Formula  Symmetry  System  Theory  Remark  Result  expt.
CuAu-ordered GaAs$_{0.5}$Sb$_{0.5}$  -  -  PET-OMat-S (machine-learned potential)  -  single-crystal elastic constant C44 41.92 GPa  -
hexagonal ordered Ta$_{0.5}$Nb$_{0.5}$N  #187  -  WC  doubtful  density of states N(E) averaged over approximately E$_F$ ± 0.2 eV 0.069 states/eV per atom  -
zinc-blende CdS  F-43m  +1.5% uniaxial strain along [111]  PBE  -  minimum optical phonon frequency ω$_{min}$ at the Γ point (imaginary modes negative) 214.1 1/cm  -
monoclinic GeO$_8$SiSn$_2$  #6  -  PBE  -  average volume per atom 10.7 A^3/atom  -
vacancy-ordered double perovskite rubidium hexabromoplatinate  -  using the Rb$_2$SeBr$_6$ cell parameters  HSE06@PBE  -  computed band gap 2.35 eV  -
BrINbO  -  two-dimensional crystal  LAK  -  computed band gap 1.18 eV  -
orthorhombic O$_3$PbSn  #38  ε$_{biax}$ = -3.6% in the (001) plane  CHGNet 0.3.0 (machine-learned potential)  -  average volume per atom 13.9 A^3/atom  unstrained O3PbSn (Fd-3m): volume = 15.39 Å³/atom (diffraction)
GeSSe$_3$Sn  -  two-dimensional crystal  LDA  doubtful  E$_{vac}$ − E$_{VBM}$ 5.98 eV  -
Zr4S5Se3  -  sheet, +0.8% biaxial strain in its plane  r2SCAN  doubtful  conduction-band effective mass 0.47 m_e  -
orthorhombic HfSi$_6$Ta$_2$  #21  -  PBEsol  -  density of states N(E) averaged over approximately E$_F$ ± 0.2 eV 0.211 states/eV per atom  -
Hf4S7Se  P3m1  -2.25% biaxial strain in the (0001) plane  HSE06@PBE  -  computed band gap 1.31 eV  -
MoTaTe$_4$  -  two-dimensional crystal, biaxially strained in plane by +2%  r2SCAN+rVV10  -  density of states N(E) averaged over approximately E$_F$ ± 0.2 eV 0.663 states/eV per atom  -